Computed values

trigonal B4CoF2O6 [P-3, trigonal] / r2SCAN+U+rVV10 / cell volume per atom 9.0 Å^3/atom
LiCa3OsO6 [R-3c] / r²SCAN / cell volume per atom 12.1 Å^3/atom [measured: volume = 12.17 Å³/atom (290 K, diffraction)]
orthorhombic Fe7Pt4Ga intermetallic [Pmmm, orthorhombic] / r²SCAN / cell volume per atom 13.5 Å^3/atom
tetragonal AlGaGeMnSm [P4/nmm, tetragonal] / r²SCAN / cell volume per atom 18.9 Å^3/atom
tetragonal Gd3Ni2Pb intermetallic [I4cm, tetragonal] / r²SCAN / cell volume per atom 23.0 Å^3/atom
tetragonal NiPd2Hg intermetallic [P4/mmm, tetragonal] / r²SCAN / cell volume per atom 15.2 Å^3/atom
monoclinic Zn4HfN4 (zinc hafnium nitride) [C2/c, monoclinic] / r²SCAN / cell volume per atom 13.0 Å^3/atom
monoclinic ZnBe2S3 (zinc beryllium sulfide) [P21, monoclinic] / r2SCAN+rVV10 / cell volume per atom 15.9 Å^3/atom
rhombohedral Fe3Co2Al3 intermetallic [R3m, rhombohedral] / r²SCAN / cell volume per atom 11.6 Å^3/atom
Mn2HSBr [I4mm] / r2SCAN+rVV10 / cell volume per atom 18.4 Å^3/atom
NbCoAs2 [P63/mmc] / r2SCAN+rVV10 / cell volume per atom 15.4 Å^3/atom
trigonal Ac2AsF4HfNiSb [P3m1, trigonal] / HSE / cell volume per atom 18.5 Å^3/atom
GaTi3N4 [P3m1] / r²SCAN / cell volume per atom 10.0 Å^3/atom
monoclinic CoNaNiO6V [C2, monoclinic] / r2SCAN+U / cell volume per atom 12.0 Å^3/atom
cubic CaNi4O8 (calcium nickel oxide) [F-43m, cubic], without spin polarization / r²SCAN / cell volume per atom 10.9 Å^3/atom
monoclinic BiMnF6 (bismuth manganese fluoride) [P21/c, monoclinic] / r2SCAN+U+rVV10 / cell volume per atom 13.2 Å^3/atom